DFT results

compound  space group  case  functional  remark  result  measured
InGaNAs  R3m  -  r2SCAN meta-GGA  -  N(E) within ~0.2 eV of E_F 0.085 states/eV per atom  -
tetragonal PbTiO3  P4mm  -1.6% biaxial strain in the (001) plane  DFT (PBE)  doubtful: it relaxed to a cell whose proportions differ from the given one's by over 8%  cell volume per atom 14.0 Å3/atom  unstrained PbTiO3 (P4mm): volume 12.66 Å³/atom (90 K, diffraction)
AsCdClMn  R3m  under biaxial strain of -1% in the (10-10) plane  DFT (PBE)  not the ground state  magnetic moment 1.15 μ_B/atom  -
AuInS2  P3m1  -  PET-MAD-S 1.6 (machine-learned potential)  -  isotropic shear modulus μ (Hill approximation) 9.57 GPa; aggregate Young's modulus Y (VRH) 26.93 GPa; C11 92.73 GPa; C12 71.24 GPa; C13 15.53 GPa; C33 69.00 GPa  -